CrB-type SrSi (Cmcm): calculated and measured properties

Volume
- calculated, DFT (PBE): 27.77 Å³/atom
- calculated, rev-vdW-DF2: 27.17 Å³/atom
- calculated, PBE+D3(BJ): 26.58 Å³/atom
- calculated, SevenNet-0 (machine-learned potential): 27.89 Å³/atom
- calculated, SevenNet-l3i5 (machine-learned potential): 27.86 Å³/atom
- calculated, optB88-vdW: 27.69 Å³/atom
- calculated, MACE-MPA-0 (machine-learned potential): 27.43 Å³/atom
- calculated, PW91: 27.68 Å³/atom
- calculated, the RPA on the volume (on r2SCAN's orbitals): 27.2 Å³/atom
- calculated, r2SCAN meta-GGA: 27.68 Å³/atom
- calculated, DFT-LDA: 26.04 Å³/atom
- calculated, PET-MAD-S 1.6 (machine-learned potential): 27.75 Å³/atom
- calculated, HSE06 hybrid DFT: 27.56 Å³/atom
- calculated, DFT (PBEsol): 26.79 Å³/atom
- experiment: 27.64 Å³/atom (diffraction)

Density
- calculated, DFT (PBE): 3.46 g/cm³
- calculated, derived from the RPA on the volume (on r2SCAN's orbitals): 3.53 g/cm³
- calculated, r2SCAN+rVV10: 3.51 g/cm³
- calculated, r2SCAN meta-GGA: 3.47 g/cm³
- calculated, rev-vdW-DF2: 3.54 g/cm³
- calculated, optB86b-vdW: 3.54 g/cm³
- experiment: 3.49 g/cm³ (X-ray)

Formation energy
- calculated, r2SCAN meta-GGA: -0.547 eV/atom
- calculated, MACE-MPA-0 (machine-learned potential): -0.477 eV/atom
- calculated, RPA@r2SCAN: -0.501 eV/atom
- calculated, SevenNet-l3i5 (machine-learned potential): -0.468 eV/atom
- calculated, SevenNet-0 (machine-learned potential): -0.472 eV/atom
- calculated, optB88-vdW: -0.608 eV/atom
- calculated, DFT (PBEsol): -0.518 eV/atom
- calculated, rev-vdW-DF2: -0.522 eV/atom
- calculated, r2SCAN+rVV10: -0.568 eV/atom
- calculated, PET-OMAD-S (machine-learned potential): -0.518 eV/atom
- calculated, DFT (PBE): -0.469 eV/atom
- calculated, PET-MAD-S 1.6 (machine-learned potential): -0.561 eV/atom
- calculated, HSE06 hybrid DFT: -0.484 eV/atom
- calculated, optB86b-vdW: -0.536 eV/atom
- experiment: -103.4 kJ/mol, or -0.5358 eV/atom (formation enthalpy, powder, 298 K, Knudsen effusion mass spectrometry and weight loss)